caesium hexafluoroosmate(V) in R-3m, [1-100] axis strained uniaxially by +1% / HSE06 hybrid DFT / lattice parameter along the a axis: 8.175 Å / c-axis length: 8.203 Å / density: 4.618 g/cm³ / average nearest-neighbor distance: 2.052 Å / shortest Os–X distance (X in the first shell): 1.892 Å / longest Os bond length in the first coordination shell: 1.893 Å
beta-Cr2N in P-31m, -2.4% uniaxial strain along [0001] / r2SCAN meta-GGA / lattice parameter along the a axis: 4.806 Å / c-axis length: 4.278 Å / density: 6.869 g/cm³ / average nearest-neighbor distance: 1.912 Å / shortest Cr–X distance (X in the first shell): 1.906 Å / longest Cr bond length in the first coordination shell: 1.933 Å [experimental value: unstrained Cr2N (P-31m): a = 4.8, c = 4.472 Å (N sites partially disordered); unstrained Cr2N (hexagonal, P-31m): density 6.51 g/cm³ (theoretical density)]
CsNa2TaSe3O in Cm / HSE06 hybrid DFT / lattice parameter along the a axis: 9.405 Å / lattice constant b: 10.40 Å / c-axis length: 6.122 Å / density: 4.255 g/cm³ / average nearest-neighbor distance: 2.365 Å / conventional-cell β: 127.0 deg
urea (CH4N2O) in P-42_1m / HSE06+D3 (remark: doubtful: two programs disagree under rVV10) / lattice parameter along the a axis: 5.517 Å [experimental value: a = 5.565, c = 4.684 Å (12 K, diffraction)]
PtVMoS6 in Cm, pressurized to 2 GPa / r2SCAN+rVV10 / lattice parameter along the a axis: 12.08 Å / lattice constant b: 3.303 Å / c-axis length: 7.931 Å / density: 5.758 g/cm³ / average nearest-neighbor distance: 2.349 Å / shortest S–X distance (X in the first shell): 2.307 Å
V2Pt3 in Immm, (100) in-plane biaxial strain of -3% / r2SCAN meta-GGA / lattice parameter along the a axis: 2.770 Å / lattice constant b: 3.711 Å / c-axis length: 13.41 Å / density: 16.55 g/cm³ / average nearest-neighbor distance: 2.622 Å / shortest Pt–X distance (X in the first shell): 2.621 Å
TiPt2Se6 in C2/m / r2SCAN+D3(BJ) / lattice parameter along the a axis: 13.22 Å / lattice constant b: 3.657 Å / c-axis length: 8.610 Å / density: 7.564 g/cm³ / average nearest-neighbor distance: 2.521 Å / conventional-cell β: 105.8 deg
HfSnO4 in Pmn2_1, [001] axis strained uniaxially by +1% / r2SCAN meta-GGA / lattice parameter along the a axis: 3.200 Å / lattice constant b: 9.530 Å / c-axis length: 4.844 Å / density: 8.121 g/cm³ / average nearest-neighbor distance: 2.070 Å / shortest O–X distance (X in the first shell): 2.065 Å
TiSn3S8 in P3m1, [1-100] axis strained uniaxially by -2% / r2SCAN+D3(BJ) / lattice parameter along the a axis: 3.554 Å / c-axis length: 23.75 Å / density: 4.170 g/cm³ / average nearest-neighbor distance: 2.508 Å / shortest Ti–X distance (X in the first shell): 2.440 Å / longest Ti bond length in the first coordination shell: 2.467 Å
CdHg3Sn2Si2P8 in C2 / r2SCAN meta-GGA / lattice parameter along the a axis: 8.166 Å / lattice constant b: 11.20 Å / c-axis length: 8.176 Å / density: 5.574 g/cm³ / average nearest-neighbor distance: 2.345 Å / conventional-cell β: 90.00 deg
GaAl2P3 in P3m1, [0001] axis strained uniaxially by +0.8% / r2SCAN meta-GGA / lattice parameter along the a axis: 3.859 Å / c-axis length: 9.539 Å / density: 2.924 g/cm³ / average nearest-neighbor distance: 2.368 Å / shortest P–X distance (X in the first shell): 2.366 Å / longest P bond length in the first coordination shell: 2.382 Å
W3MoO12 in Pmm2, +0.5% biaxial strain in the (010) plane / r2SCAN meta-GGA / lattice parameter along the a axis: 5.337 Å / lattice constant b: 10.58 Å / c-axis length: 3.999 Å / density: 6.171 g/cm³ / average nearest-neighbor distance: 1.820 Å / shortest Mo–X distance (X in the first shell): 1.708 Å
AlMo in C2/m / r2SCAN meta-GGA / lattice parameter along the a axis: 8.896 Å / lattice constant b: 4.515 Å / c-axis length: 5.431 Å / density: 6.713 g/cm³ / average nearest-neighbor distance: 2.658 Å / conventional-cell β: 123.2 deg
Zr3W3C5 in Cm, -1% biaxial strain in the (001) plane / r2SCAN meta-GGA / lattice parameter along the a axis: 5.470 Å / lattice constant b: 9.458 Å / c-axis length: 5.580 Å / density: 10.79 g/cm³ / average nearest-neighbor distance: 2.121 Å / shortest C–X distance (X in the first shell): 2.045 Å
InGa2AlAs4 in Pm, [100] axis strained uniaxially by -0.75% / r2SCAN meta-GGA / lattice parameter along the a axis: 7.019 Å / lattice constant b: 4.099 Å / c-axis length: 7.079 Å / density: 5.011 g/cm³ / average nearest-neighbor distance: 2.470 Å / shortest Ga–X distance (X in the first shell): 2.437 Å
MgScBi in P4/nmm / r2SCAN meta-GGA / lattice parameter along the a axis: 4.593 Å / c-axis length: 7.247 Å / density: 6.044 g/cm³ / average nearest-neighbor distance: 2.987 Å
CaLaCo4As4 in P4/mmm / r2SCAN meta-GGA / lattice parameter along the a axis: 4.031 Å / c-axis length: 10.32 Å / density: 7.075 g/cm³ / average nearest-neighbor distance: 2.491 Å
TaNbCo2Si4 in P-4m2 / r2SCAN meta-GGA / lattice parameter along the a axis: 3.585 Å / c-axis length: 8.213 Å / density: 7.931 g/cm³ / average nearest-neighbor distance: 2.537 Å
Zr3O in P6_322, pressurized to 10 GPa / r2SCAN meta-GGA / lattice parameter along the a axis: 5.533 Å / c-axis length: 5.091 Å / density: 7.127 g/cm³ / average nearest-neighbor distance: 2.232 Å / shortest Zr–X distance (X in the first shell): 2.232 Å / longest Zr bond length in the first coordination shell: 2.232 Å [experimental value: Zr3O (P6322): a = 5.617, c = 5.185 Å (powder, doped, neutron diffraction)]
K2CeAg2S4 in C2/m, -4.5% uniaxial strain along [001] / r2SCAN meta-GGA / lattice parameter along the a axis: 15.02 Å / lattice constant b: 4.171 Å / c-axis length: 7.304 Å / density: 4.328 g/cm³ / average nearest-neighbor distance: 2.690 Å / shortest Ce–X distance (X in the first shell): 2.771 Å
Al5NP2As2 in R3m / r2SCAN meta-GGA / lattice parameter along the a axis: 3.785 Å / c-axis length: 46.50 Å / density: 3.114 g/cm³ / average nearest-neighbor distance: 2.247 Å
ordered inverse spinel dizinc titanate / HSE06 hybrid DFT / lattice parameter along the a axis: 6.014 Å / c-axis length: 8.418 Å / density: 5.294 g/cm³ / average nearest-neighbor distance: 1.951 Å / shortest Zn–X distance (X in the first shell): 1.983 Å / longest Zn bond length in the first coordination shell: 2.161 Å [experimental value: a = 5.993, c = 8.427 Å (diffraction); Zn2TiO4 (spinel, Fd-3m): density 5.12 g/cm³]
Ga4AlInN6 in Cmmm, [001] axis strained uniaxially by +1.6% / HSE06 hybrid DFT / lattice parameter along the a axis: 4.272 Å / lattice constant b: 12.66 Å / c-axis length: 4.354 Å / density: 7.116 g/cm³ / average nearest-neighbor distance: 2.063 Å / shortest Ga–X distance (X in the first shell): 1.989 Å
ScPd5In2 in I4/mmm / r2SCAN meta-GGA / lattice parameter along the a axis: 4.190 Å / c-axis length: 15.18 Å / density: 10.05 g/cm³ / average nearest-neighbor distance: 2.787 Å